PET-OMAD-S (machine-learned potential) predicts that orthorhombic Ti2TaGe6 (C222) has a bulk elastic modulus of 131 GPa.
PET-OMAD-S (machine-learned potential) predicts that V_Y[0] (site 3 of 3) in hexagonal Y7Pt3 (P63mc) (Pt-rich limit, 40-atom supercell) has a formation energy E_f of 0.64 eV.
LDA predicts that monoclinic Rb2OsO2F4 (C2/m) (remark: doubtful) has an effective mass of electrons of 3.72 m₀.
OFR2 gives the (100) surface of orthorhombic Mg8Pd2Sn3 (Cmmm) (13.0-Å-thick slab) (remark: doubtful) an electronic DOS in a window of about ±0.2 eV centered on the Fermi energy of 0.345 states/eV per atom.
r²SCAN predicts that orthorhombic IrBiS (Pca21) has an effective mass of electrons of 0.94 m₀.
HSE06 predicts that trigonal In2AlN3 (P-3m1) has a computed bandgap of 2.25 eV.
PBEsol predicts that the (10-10) surface of rhombohedral RbTlI2 (R-3m) (7.2-Å-thick slab) has an E_vac − E_VBM of 4.42 eV.
HSE06 gives the (11-20) surface of trigonal YIr2O6 (P-31m) (5.2-Å-thick slab) (remark: not the ground state) a CBM depth below vacuum of 5.30 eV.
r²SCAN gives CoGeTe (Pbca) a volume per atom of 17.8 Å³ per atom.
HSE06+D3 predicts that rhombohedral CdI2 (R-3m) has a volume per atom of 37.2 Å³ per atom. Experimentally, it has a volume of 35.47 Å³/atom (diffraction).
PBEsol gives Cu_Al[0] (14-fold site) in orthorhombic Rh4CuAl3 (Pmmm) (32-site supercell) an electronic DOS in a window of about ±0.4 eV centered on the Fermi energy of 0.483 states/eV per atom.
r²SCAN gives the (10-10) surface of hexagonal KSrSb (P63/mmc) (15.0-Å-thick slab) a surface formation energy of 0.92 J/m2.